Formula  Symmetry  System  Method  Remark  Result  experimental value
O3-NaScO2  R-3m  at 2 GPa  PET-OMat-S (machine-learned potential)  doubtful  average lattice thermal conductivity at 300 K 11.44 W m-1 K-1; κL (⊥ c, 300 K) 14.33 W m-1 K-1; lattice thermal conductivity in the c direction at 300 K 5.651 W m-1 K-1; average lattice thermal conductivity of the isotopically pure crystal at 300 K 11.44 W m-1 K-1  -
cubic Rb  Im-3m  -  PBE  -  volume per atom 91.3 Å³/atom  volume = 87.10 Å³/atom (5 K, diffraction)
β-Sn  I41/amd  +4.5% biaxial strain in the (001) plane  r2SCAN  without LO-TO splitting  highest Γ-point phonon frequency 93 cm^-1  unstrained Sn (beta-Sn, body-centred tetragonal, I41/amd): highest zone-centre phonon = 125.1 cm⁻¹ (300 K, Raman scattering)
zinc-blende BeSe  -  -2.25% biaxial strain in the (001) plane  PBEsol  -  theoretical direct gap Eg,dir 4.425 eV  unstrained BeSe (zincblende, F-43m): smallest direct gap = 5.5 eV (direct gap at zone centre)
VTaCN  P-6m2  -  SevenNet-0 (machine-learned potential)  -  lowest Γ-point phonon frequency excluding acoustic modes (imaginary reported as negative) 149.5 cm^-1  -
trigonal BAlPSb  P3m1  -  PBE  -  electron effective mass 0.27 mₑ  -
tetragonal WTaGe2Si2  P4/mmm  -  PBEsol  without LO-TO splitting  highest Γ-point phonon frequency 405 cm^-1  -
zinc-blende BP  F-43m  -  PBEsol  -  mass per unit volume 3.005 g cm⁻³; avg. NN distance rNN 1.957 angstrom; a 4.520 angstrom; mean bond length between the B site and its 4 nearest neighbours 1.957 angstrom  density = 2.94 g/cm³ (zincblende), a = 4.538 Å (zinc blende, single crystal, 100 K, single-crystal XRD)
BaHg  Pm-3m  -  PET-OMAD-S (machine-learned potential)  -  volume per atom 34.3 Å³/atom  -
B2 ZrRu  Pm-3m  -  MS2  -  near-Fermi-level density of states (DOS, window half-width ≈ 0.2 eV) 0.259 states/eV per atom; mean Fermi velocity ⟨vF⟩ 7.936 10⁵ m/s  -
tetragonal BAlSb2  P-4m2  -  HSE06  -  theoretical direct gap Eg,dir 0.592 eV  -
monoclinic CuLaO2  C2/m  -  PBEsol  -  K0 110 GPa  CuLaO2 (delafossite, R-3m): bulk modulus = 154 GPa (powder, 298 K, 3rd-order Birch-Murnaghan fit, high-pressure XRD)
zinc-blende CdS  -  -  r2SCAN  -  theoretical direct gap Eg,dir 1.531 eV  band gap = 2.4 eV (sphalerite)
TiSiC2  R3m  +0.75% biaxial strain in the (0001) plane  GW (G₀W₀@PBE)  -  theoretical direct gap Eg,dir 1.960 eV  -
tetragonal Hf2Ge  I4/mcm  -  PBEsol  -  bulk resistivity × MFP, c direction 10.03 10⁻¹⁶ Ω m²  -
cubic W3Nb  Pm-3m  -  PET-MAD-S 1.6 (machine-learned potential)  doubtful: the cell is unstable against strain in DFT  elastic modulus C11 78.93 GPa; elastic modulus C12 281.5 GPa; elastic modulus C44 -54.57 GPa  -
AsAlNP  Pmm2  -  PBEsol  -  lowest Γ-point phonon frequency excluding acoustic modes (imaginary reported as negative) -225.0 cm^-1  -
B2 TaW  -  -  EAM (force field)  -  volume per atom 16.8 Å³/atom  -
Na3As-type Li3P  -  +1.5% biaxial strain in the (11-20) plane  PBEsol  -  harmonic average of the effective mass of holes over crystal directions 0.592 mₑ; Hill-averaged shear modulus GH 33.11 GPa; VRH-averaged elastic modulus E 76.56 GPa; elastic strain energy 2.017 meV/atom; average in-plane stress (tensile positive) 1.445 GPa  -
breithauptite (NiSb)  -  -  PBEsol  -  elastic Debye temperature θD 326.4 K  -
wurtzite BeS  P63mc  -  PBE  -  harmonic average of the effective mass of holes over crystal directions 0.572 mₑ  -
cubic LuPd3  Pm-3m  -  PBEsol  -  near-Fermi-level density of states (DOS, window half-width ≈ 0.2 eV) 0.645 states/eV per atom; mean Fermi velocity ⟨vF⟩ 3.867 10⁵ m/s; Hill-averaged shear modulus GH 67.42 GPa; VRH-averaged elastic modulus E 177.0 GPa; elastic modulus C11 216.5 GPa; elastic modulus C12 128.0 GPa  -
hexagonal TiO  P63/mmc  -  GFN1-xTB (tight binding)  -  volume per atom 10.5 Å³/atom  TiO (Fm-3m): volume = 9.89 Å³/atom (diffraction)
antifluorite Li2Se  -  +1.5% biaxial strain in the (001) plane, other dimensions held  GLLB-SC  -  harmonic average of the effective mass of holes over crystal directions 0.683 mₑ  -
trigonal MgCdZnS3  P3m1  -  PBE  -  harmonic average of the effective mass of holes over crystal directions 0.461 mₑ  -
cubic ordered Ta0.75Nb0.25C  Pm-3m  -  PBE  -  volume per atom 11.2 Å³/atom  -
HfSnS4  I-4  -  PBEsol  -  elastic Debye temperature θD 138.1 K  -
cubic IrSn2  Fm-3m  -  PET-OMAD-S (machine-learned potential)  -  Hill-averaged shear modulus GH 34.76 GPa; VRH-averaged elastic modulus E 95.08 GPa; elastic modulus C11 173.7 GPa; elastic modulus C12 92.58 GPa; elastic modulus C44 31.35 GPa; VRH Poisson's ratio 0.367  -
AlAs  -  -  HSE06@PBE  -  theoretical band-gap energy 2.09 eV  band gap = 2.2 eV (zinc blende, 300 K)
3C-SiC  F-43m  -1.2% uniaxial strain along [110]  HSE06@PBE  -  theoretical band-gap energy 2.15 eV  unstrained SiC (3C, F-43m): band gap = 2.39 eV
cubic HfTi3Ni4Sn4  P-43m  -  PET-OMAD-S (machine-learned potential)  -  volume per atom 17.3 Å³/atom  -
antifluorite Na2Se  Fm-3m  -  r2SCAN  -  volume per atom 26.1 Å³/atom  volume = 26.31 Å³/atom (diffraction)